DFT results

With r2SCAN meta-GGA, we obtain for ScMnCo4 in No. 216 a maximum local magnetic moment of 3.84 μB, a saturation magnetization of 1.48 T, an absolute DOS spin polarization at E_F of 77 % and an energy of the lowest non-ferromagnetic order relative to the ferromagnetic state of 121 meV per magnetic atom.

Calculations on MnV2O6 in No. 12 with PBE+U (remark: the magnetic order is undecided) yield a maximum local magnetic moment of 4.17 μB, a saturation magnetization of 0.46 T and an energy of the lowest non-ferromagnetic order relative to the ferromagnetic state of 0.0 meV per magnetic atom.

Calculations on KBa2GdSe4 in Cmcm with r2SCAN+rVV10 yield a maximum local magnetic moment of 7.00 μB, a saturation magnetization of 0.00 T and an energy of the lowest non-ferromagnetic order relative to the ferromagnetic state of -2 meV per magnetic atom.

With r2SCAN meta-GGA, we obtain for Co3(BO3)2 in No. 161 a maximum local magnetic moment of 2.44 μB, a saturation magnetization of 0.00 T and an energy of the lowest non-ferromagnetic order relative to the ferromagnetic state of -25 meV per magnetic atom.

Calculations on LuMn2 in No. 63 with r2SCAN meta-GGA yield a maximum local magnetic moment of 3.58 μB, a saturation magnetization of 0.01 T, an absolute DOS spin polarization at E_F of 29 % and an energy of the lowest non-ferromagnetic order relative to the ferromagnetic state of -259 meV per magnetic atom.

Calculations on Cr2Ru2Ge in R-3m with GGA-PBEsol yield a maximum local magnetic moment of 2.04 μB, a saturation magnetization of 0.06 T, an absolute DOS spin polarization at E_F of 13 % and an energy of the lowest non-ferromagnetic order relative to the ferromagnetic state of -44 meV per magnetic atom.

Calculations on FeO in No. 15 with HSE06 hybrid DFT yield a maximum local magnetic moment of 3.39 μB, a saturation magnetization of 0.00 T and an energy of the lowest non-ferromagnetic order relative to the ferromagnetic state of -54 meV per magnetic atom. Measurements on FeO (Fm-3m) find an ordered moment of 4.03 μB (for Fe, for the composition Fe₀.₉₉O, at 8 K, by neutron diffraction, on a powder).

Calculations on MnSnO4 in No. 18 with r2SCAN+U yield a maximum local magnetic moment of 2.65 μB, a saturation magnetization of 0.00 T and an energy of the lowest non-ferromagnetic order relative to the ferromagnetic state of -2.9 meV per magnetic atom.

Calculations on CsAgMnF6 in No. 216 with r2SCAN+U yield a maximum local magnetic moment of 2.59 μB, a saturation magnetization of 0.00 T and an energy of the lowest non-ferromagnetic order relative to the ferromagnetic state of -1.8 meV per magnetic atom.

With r2SCAN meta-GGA, we obtain for MnFeCoSi6 in No. 25 a maximum local magnetic moment of 0.52 μB, a saturation magnetization of 0.00 T, an absolute DOS spin polarization at E_F of 0.0 % and an energy of the lowest non-ferromagnetic order relative to the ferromagnetic state of -1.7 meV per magnetic atom.

Calculations on MgMnWBr7 in No. 3 with r2SCAN+U+rVV10 yield a maximum local magnetic moment of 4.53 μB, a saturation magnetization of 0.00 T and an energy of the lowest non-ferromagnetic order relative to the ferromagnetic state of -1.3 meV per magnetic atom.

Calculations on Sc3Mg in No. 194 with GGA-PBE yield a maximum local magnetic moment of 0.18 μB, a saturation magnetization of 0.10 T, an absolute DOS spin polarization at E_F of 13 % and an energy of the lowest non-ferromagnetic order relative to the ferromagnetic state of 0.0 meV per magnetic atom.

Calculations on CsMn4AsN2 in No. 123 with r2SCAN meta-GGA yield a maximum local magnetic moment of 3.29 μB, a saturation magnetization of 0.00 T and an absolute DOS spin polarization at E_F of 0.0 %.

With r2SCAN meta-GGA, we obtain for Rb2RhF6 in No. 164 a maximum local magnetic moment of 0.59 μB, a saturation magnetization of 0.00 T and an energy of the lowest non-ferromagnetic order relative to the ferromagnetic state of -2 meV per magnetic atom.

Calculations on TlVI4 in No. 2 with r2SCAN+U+rVV10 (remark: the magnetic order is undecided) yield a maximum local magnetic moment of 2.03 μB, a saturation magnetization of 0.11 T and an energy of the lowest non-ferromagnetic order relative to the ferromagnetic state of 0.0 meV per magnetic atom.

With r2SCAN+U, we obtain for Cs8Co5O14 in P321 (remark: the magnetic order is undecided) a maximum local magnetic moment of 2.83 μB, a saturation magnetization of 0.08 T and an energy of the lowest non-ferromagnetic order relative to the ferromagnetic state of -276 meV per magnetic atom.

Calculations on K3RhO4 in No. 121 with r2SCAN meta-GGA yield a maximum local magnetic moment of 1.47 μB and a saturation magnetization of 0.32 T.

With r2SCAN meta-GGA, we obtain for MnCr2VSe6 in R-3 a maximum local magnetic moment of 4.16 μB, a saturation magnetization of 0.67 T, an absolute DOS spin polarization at E_F of 100 % and an energy of the lowest non-ferromagnetic order relative to the ferromagnetic state of 16 meV per magnetic atom.

With r2SCAN meta-GGA, we obtain for BaMnCuP2 in No. 119 a maximum local magnetic moment of 3.62 μB, a saturation magnetization of 0.46 T, an absolute DOS spin polarization at E_F of 100 % and an energy of the lowest non-ferromagnetic order relative to the ferromagnetic state of 49 meV per magnetic atom.

Calculations on MnNiIrAl in No. 216 with r2SCAN meta-GGA yield a maximum local magnetic moment of 3.71 μB, a saturation magnetization of 1.11 T, an absolute DOS spin polarization at E_F of 56 % and an energy of the lowest non-ferromagnetic order relative to the ferromagnetic state of 60 meV per magnetic atom.

Calculations on Li4CrV3O8 in No. 12 with r2SCAN+U (remark: the magnetic order is undecided) yield a maximum local magnetic moment of 2.38 μB, a saturation magnetization of 0.25 T and an energy of the lowest non-ferromagnetic order relative to the ferromagnetic state of -45 meV per magnetic atom.

Calculations on CoFe3Sc2O8 in No. 44 with r2SCAN+U yield a maximum local magnetic moment of 3.98 μB, a saturation magnetization of 0.22 T and an energy of the lowest non-ferromagnetic order relative to the ferromagnetic state of -75 meV per magnetic atom.

With r2SCAN meta-GGA, we obtain for MnCo4GaAl4 in No. 166 a maximum local magnetic moment of 3.11 μB, a saturation magnetization of 0.09 T, an absolute DOS spin polarization at E_F of 33 % and an energy of the lowest non-ferromagnetic order relative to the ferromagnetic state of 6 meV per magnetic atom.

With r2SCAN meta-GGA, we obtain for Ce2Mn2Co15 in No. 166 a maximum local magnetic moment of 3.49 μB, a saturation magnetization of 1.38 T and an absolute DOS spin polarization at E_F of 55 %.

Calculations on C15 Laves phase CeIr2 with r2SCAN meta-GGA yield a maximum local magnetic moment of 0.36 μB, a saturation magnetization of 0.08 T, an absolute DOS spin polarization at E_F of 4 % and an energy of the lowest non-ferromagnetic order relative to the ferromagnetic state of 3 meV per magnetic atom.

With r2SCAN+U+rVV10, we obtain for Cs2CrSnCl6 in No. 139 a maximum local magnetic moment of 3.46 μB, a saturation magnetization of 0.00 T and an energy of the lowest non-ferromagnetic order relative to the ferromagnetic state of -1 meV per magnetic atom.

Calculations on Zr3MoO8 in No. 121 with r2SCAN meta-GGA yield a maximum local magnetic moment of 1.05 μB, a saturation magnetization of 0.00 T and an energy of the lowest non-ferromagnetic order relative to the ferromagnetic state of -6 meV per magnetic atom.

Calculations on MnSbS2Cl in No. 62 with r2SCAN+rVV10 yield a maximum local magnetic moment of 4.25 μB, a saturation magnetization of 0.00 T and an energy of the lowest non-ferromagnetic order relative to the ferromagnetic state of -67 meV per magnetic atom.

Calculations on BaUO3 in Pm-3m with r2SCAN meta-GGA yield a maximum local magnetic moment of 1.62 μB, a saturation magnetization of 0.26 T, an absolute DOS spin polarization at E_F of 100 % and an energy of the lowest non-ferromagnetic order relative to the ferromagnetic state of 6.7 meV per magnetic atom.

Calculations on Ag3Co2F7 in No. 5 with r2SCAN+U yield a maximum local magnetic moment of 2.61 μB, a saturation magnetization of 0.00 T and an energy of the lowest non-ferromagnetic order relative to the ferromagnetic state of -45 meV per magnetic atom.

With r2SCAN meta-GGA, we obtain for CeFe3Rh12 in P4/mmm a maximum local magnetic moment of 3.40 μB, a saturation magnetization of 0.00 T, an absolute DOS spin polarization at E_F of 0.0 % and an energy of the lowest non-ferromagnetic order relative to the ferromagnetic state of -8.4 meV per magnetic atom.

Calculations on MnTaO3F3 in No. 146 with r2SCAN+U yield a maximum local magnetic moment of 2.42 μB, a saturation magnetization of 0.00 T and an energy of the lowest non-ferromagnetic order relative to the ferromagnetic state of -5 meV per magnetic atom.